* PbCl2-type thorium dioxide: HSE06 cell volume per atom 14 Å³/atom; vs experiment: ThO2 (Fm-3m): volume = 14.63 Å³/atom (diffraction)
* Cs2LiLuCl6 (Fm-3m): HSE06 computed direct band gap 6.72 eV
* diamond (C), doped with 10^19 cm⁻³ B, grown at 800 °C: VASP (PBEsol) (remark: in holes, at the solubility limit) log₁₀(doping limit/cm⁻³) 17.09
* cubic double perovskite BYNO: TASK computed band gap 4.2 eV; vs experiment: band gap = 3.8 eV (powder, diffuse reflectance)
* (110) cubic intermetallic YWTc2 surface (Fm-3m): r2SCAN+rVV10 γ_surf 2.3 J/m2
* tantalum-doped WS2 with a dopant concentration of 10^20.6 cm⁻³, annealed at 425 °C after growth at 1000 °C, an anion share of 0.8 and a hydrogen partial pressure of 10^−3.5 bar: VASP (PBEsol) (remark: hydrogen from H2 or its compound with the anion, whichever gives it the lower chemical potential) log10 of the hole concentration in cm⁻³ 20.60, base-10 logarithm of the equilibrium solubility in cm⁻³ 20.92, supersaturation expressed as a chemical potential difference -0.249 eV
* monoclinic Cs2Ag3TeBr3 (P21): r2SCAN cell volume per atom 33 Å³/atom
* orthorhombic calcium azide (Ca(N3)2) (Fddd): HSE06 E_form -0.1 eV/atom; vs experiment: formation enthalpy = 14 kJ/mol (orthorhombic)
* rhombohedral W5Al2C4 (tungsten aluminum carbide) (R3m): r2SCAN net magnetic moment μ 0.0 μB/atom
* WP2 (C2/m), (10-1) surface: r2SCAN vacuum work function 5.2 eV
* monoclinic intermetallic Tb2ThNi2 (C2/m): r2SCAN D_calc 9.78 g/cm³, energy relative to competing phases 11 meV per atom, density of states at the Fermi level 0.78 per eV per atom
* defect chalcopyrite zinc thiogallate (I-4): DD-RSH-CAM with spin-orbit coupling computed difference between the lowest direct and fundamental band gaps (E_dir − E_g) in DD-RSH-CAM 0.00 eV
* hexagonal intermetallic BaCu2 (P6/mmm): r2SCAN net magnetic moment μ 0.0 μB/atom
* GaAlS3 (R-3m): r2SCAN+D4 E_form -1.0 eV/atom
* rhombohedral ordered AgBr0.5Cl0.5 (R-3m): DD-RSH-CAM with spin-orbit coupling computed difference between the lowest direct and fundamental band gaps (E_dir − E_g) in DD-RSH-CAM 0.00 eV
* hexagonal YRh3B2 (yttrium rhodium boride) (P6/mmm): r2SCAN+rVV10 cell volume per atom 13 Å³/atom